Calculated properties

Task: estimate the MACE-MPA-0 (machine-learned potential) result for ordered Ga₀.₅Al₀.₅BP₂ (Pm) (-1.6% biaxial strain in the (100) plane) (remark: without LO-TO splitting).
Answer: highest phonon wavenumber at q = 0 (without LO–TO splitting) 545 cm^-1

Task: estimate the GGA-PBEsol result for Nb₂Pb₂O₇ (C2/m) (remark: without LO-TO splitting).
Answer: highest phonon wavenumber at q = 0 (without LO–TO splitting) 828 cm^-1

Task: estimate the MACE-MPA-0 (machine-learned potential) result for CdAgCaSi₂ (I4̄m2) (remark: without LO-TO splitting).
Answer: highest phonon wavenumber at q = 0 (without LO–TO splitting) 428 cm^-1

Q: What does SevenNet-0 (machine-learned potential) give for Hg₆CdS₇ (R3m) (remark: without LO-TO splitting)?
A: The highest phonon wavenumber at q = 0 (without LO–TO splitting) is 267 cm^-1.

Task: estimate the r²SCAN+D3(BJ) result for PtSe₂ (R3̄m) (at 1 GPa) (remark: without LO-TO splitting).
Answer: highest phonon wavenumber at q = 0 (without LO–TO splitting) 232 cm^-1

Q: What does r²SCAN+D3(BJ) give for ordered InSe₀.₇₅S₀.₂₅ (R3m) (at 1.5 GPa) (remark: without LO-TO splitting)?
A: The highest phonon wavenumber at q = 0 (without LO–TO splitting) is 276 cm^-1.

Q: What does GGA-PBEsol give for Fe₂Y₂CSi₂ (C2/m) (at 4.5 GPa) (remark: without LO-TO splitting)?
A: The highest phonon wavenumber at q = 0 (without LO–TO splitting) is 898 cm^-1.

Task: estimate the GGA-PBEsol result for Li2CdI4 (P-42m) (-1.2% biaxial strain in the (001) plane) (remark: without LO-TO splitting).
Answer: highest phonon wavenumber at q = 0 (without LO–TO splitting) 319 cm^-1

Task: estimate the HSE06 result for AuCs₄HCl₂ (P2/m) (remark: without LO-TO splitting).
Answer: highest phonon wavenumber at q = 0 (without LO–TO splitting) 395 cm^-1

Q: What does r²SCAN give for Au2AgZn (Fm-3m) (at 16 GPa) (remark: without LO-TO splitting)?
A: The highest phonon wavenumber at q = 0 (without LO–TO splitting) is 188 cm^-1.

Task: estimate the MACE-MPA-0 (machine-learned potential) result for CsMg2Cd2P3 (R-3m) (remark: without LO-TO splitting).
Answer: highest phonon wavenumber at q = 0 (without LO–TO splitting) 348 cm^-1

Task: estimate the r²SCAN result for Co₂VTiAs₂ (P4̄m2) (remark: without LO-TO splitting).
Answer: highest phonon wavenumber at q = 0 (without LO–TO splitting) 305 cm^-1

Task: estimate the PET-OMAD-S (machine-learned potential) result for Ta₃Te (Pm3̄n) (remark: without LO-TO splitting).
Answer: highest phonon wavenumber at q = 0 (without LO–TO splitting) 217 cm^-1

Q: What does PET-MAD-S 1.6 (machine-learned potential) give for TaKAs₂ (I4̄2d) (remark: without LO-TO splitting)?
A: The highest phonon wavenumber at q = 0 (without LO–TO splitting) is 312 cm^-1.

Q: What does HSE06 give for hexagonal ZnTe (P6₃mc) (remark: without LO-TO splitting)?
A: The highest phonon wavenumber at q = 0 (without LO–TO splitting) is 176 cm^-1.
Experiment gives ZnTe (F-43m) a highest zone-centre phonon of 176.8 cm⁻¹ (inelastic neutron scattering at room temperature).

Task: estimate the rVV10 result for Ga2Se2Te (R-3m) (+1% biaxial strain in the (0001) plane, other dimensions held) (remark: without LO-TO splitting).
Answer: highest phonon wavenumber at q = 0 (without LO–TO splitting) 209 cm^-1

Task: estimate the r²SCAN result for NiIn2 (I4/mcm) (remark: without LO-TO splitting).
Answer: highest phonon wavenumber at q = 0 (without LO–TO splitting) 201 cm^-1

Task: estimate the r²SCAN result for scheelite-type YVO4 (I41/a) (remark: without LO-TO splitting).
Answer: highest phonon wavenumber at q = 0 (without LO–TO splitting) 847 cm^-1
As measured, it has a highest zone-centre phonon of 829.4 cm⁻¹ (Raman scattering).

Task: estimate the HSE06 result for AuV₅ (Cmmm) (remark: without LO-TO splitting).
Answer: highest phonon wavenumber at q = 0 (without LO–TO splitting) 320 cm^-1

Task: estimate the r²SCAN result for Ru₂YbP₂ (I4/mmm) (remark: without LO-TO splitting).
Answer: highest phonon wavenumber at q = 0 (without LO–TO splitting) 402 cm^-1

Q: What does r²SCAN give for zinc-blende AlAs (F-43m) (-0.75% biaxial strain in the (110) plane) (remark: without LO-TO splitting)?
A: The highest phonon wavenumber at q = 0 (without LO–TO splitting) is 364 cm^-1.
In the lab, unstrained AlAs (zinc blende, F-43m) shows a highest zone-centre phonon of 363 cm⁻¹ (Raman).

Task: estimate the GGA-PBEsol result for GaFe₇ (Fm3̄m) (remark: doubtful: the cell isn't fully relaxed; without LO-TO splitting).
Answer: highest phonon wavenumber at q = 0 (without LO–TO splitting) 353 cm^-1

Task: estimate the EAM (force field) result for MgPd3Ni2 (P-3m1) (remark: without LO-TO splitting).
Answer: highest phonon wavenumber at q = 0 (without LO–TO splitting) 375 cm^-1

Q: What does r²SCAN give for NbFeF₆ (Fm3̄m) (+1% biaxial strain in the (001) plane) (remark: doubtful: the run may have ended in a false, metastable or unconverged electronic or spin state; without LO-TO splitting)?
A: The highest phonon wavenumber at q = 0 (without LO–TO splitting) is 572 cm^-1.

Q: What does optB88-vdW give for WPd2 (Immm) (+3% biaxial strain in the (001) plane) (remark: without LO-TO splitting)?
A: The highest phonon wavenumber at q = 0 (without LO–TO splitting) is 219 cm^-1.

Q: What does rVV10 give for ordered W₀.₂₅Mo₀.₇₅S₀.₂₅Se₁.₇₅ (P3m1) (at 4.5 GPa) (remark: without LO-TO splitting)?
A: The highest phonon wavenumber at q = 0 (without LO–TO splitting) is 421 cm^-1.

Q: What does LDA+SOC give for MgCaSbH (P4/nmm) (on the lattice of CaMgBiH) (remark: without LO-TO splitting)?
A: The highest phonon wavenumber at q = 0 (without LO–TO splitting) is 783 cm^-1.

Q: What does HISS give for In₂MgSe₄ (I4̄2m) (+1.6% biaxial strain in the (110) plane, other dimensions held) (remark: without LO-TO splitting)?
A: The highest phonon wavenumber at q = 0 (without LO–TO splitting) is 275 cm^-1.

Task: estimate the PET-MAD-S 1.6 (machine-learned potential) result for HfPd2Mg (P63/mmc) (remark: without LO-TO splitting).
Answer: highest phonon wavenumber at q = 0 (without LO–TO splitting) 311 cm^-1

Task: estimate the MACE-MPA-0 (machine-learned potential) result for Mg₂SrH₆ (P4/mmm) (remark: without LO-TO splitting).
Answer: highest phonon wavenumber at q = 0 (without LO–TO splitting) 1782 cm^-1

Q: What does r²SCAN+rVV10 give for MoZrS₂Te₂ (P3m1) (remark: without LO-TO splitting)?
A: The highest phonon wavenumber at q = 0 (without LO–TO splitting) is 375 cm^-1.

Q: What does r²SCAN give for In3GaN3Sb (Pmm2) (remark: without LO-TO splitting)?
A: The highest phonon wavenumber at q = 0 (without LO–TO splitting) is 590 cm^-1.